| Compound | Space group | Method | Compression modulus [GPa] | experiment |
|---|---|---|---|---|
| dimolybdenum pentoxide | #15 | r2SCAN+U | 57 | - |
| Zr4PtSi4 | Amm2 | r²SCAN | 163 | - |
| CoRhBi | #119 | r2SCAN+rVV10 | 124 | - |
| holmium vanadate | #125 | r²SCAN | 161 | HoVO4 (I41/amd): bulk modulus = 143 GPa (powder, high-pressure X-ray diffraction in argon) |